formula	space group	case	method	remark	computed band gap Eg [eV]	experiment
Ba2ZnAsBi	P21/m, #11	-	mBEEF	-	0.6	-
NbMn2Ga	Fm-3m, #225	ferromagnetic	HSE12	-	0.0	-
ZrTaV4	I212121	-	r²SCAN	-	0.0	-
Mg2PbZnTe4	Pm	+1.5% uniaxial strain along [100], other dimensions held	TPSSh	-	1.2	-
LaScPtNiZn4	Amm2, #38	-	GGA-PBEsol	-	0.0	-
Pb2TiO4	I4/mmm, #139	P = 6 GPa	RS-DDH	-	2.2	-
Mg2V2O7	C2/m	-	HSE	-	4.1	-
CrMnAl2	P4/mmm, #123	-	HSEsol	-	0.0	-
SiN	Pnnm	-	TASK	-	2.6	-
Ir3Co4Ru	Cm, #8	-	HSE	-	0.0	-
CsAuSe2	P4/mbm, #127	P = 1 GPa	GW (G₀W₀@r²SCAN)	-	2.2	-
Na2TlPSe4	I-42m, #121	using the Na2TlPS4 cell parameters	DSH	-	2.9	-
Y5Mo2O12	C2/m, #12	under uniaxial strain of +1.5% in the [100] direction	HSE	-	1.3	-
SrCu4Sn2	I4/mcm	+2.4% biaxial strain in the (001) plane	LDA	-	0.0	-
Au2In	P63/mmc, #194	-	LDA	-	0.0	-
tetragonal Nb4N3	-	-	MS-B86bl	-	0.0	Nb4N3 (tetragonal, I4/mmm): band gap 0 eV (a metal, no gap)
Mg2Sn5S5Se2	R3m, #160	(10-10)-plane biaxial strain: -1.6%	HSE	-	0.0	-
Ta2MnPd9	I4/mmm	I4/mmm order with 67% unlike pairs	PBEsol+DMFT	not the ground state	0.0	-
MgBi2O6	P-31m, #162	-	HLE17	-	0.6	MgBi2O6 (P42/mnm): band gap 1.8 eV (approximate, n-type conducting)
Mn2B2Al MAB phase	Cmmm	-	GGA-PBEsol	-	0.0	band gap 0 eV (metallic, no gap)
Sr2MgS3	P-3m1, #164	-	HSE	-	3.4	-
MoSn2SSe5	P3m1, #156	-	SCAN	-	0.0	-
BaNiPdP4	I-4m2, #119	-1.5% [100] uniaxial strain, lateral dimensions fixed	HSEsol	-	0.0	-
Hf3S5Se	Cm	+1.5% shear strain between [010] and [100]	PBEsol0	-	2.2	unstrained Hf3S5Se (alloy, P-3m1): band gap 1.73 eV (300 K, optical absorption edge)
CuAgAs2O4	P1	-	GW (G₀W₀@PBEsol)	-	3.2	-
AgZnAlSe3	Cc, #9	-	GAM	-	0.9	-
β-magnesium molybdate	-	under uniaxial strain of +3% in the [100] direction	r²SCANh	-	5.1	unstrained MgMoO4 (C2/m): band gap 4.97 eV (single crystal, optical absorption edge)
NiSiP2	P-4m2, #115	(001)-plane biaxial strain: +1%, cell clamped out of plane	GGA-PBEsol	-	0.0	-
VNi7	P-6m2, #187	-	PBEsol+SOC	-	0.0	-
C8H6N2O2S4	P-1, #2	P = 4 GPa	r²SCANh	-	1.4	-
SrY2H8	P4/mmm, #123	-	vdW-DF-C09	-	0.0	-
Mg3Ga2O6	R3m, #160	-	HSE	-	4.2	-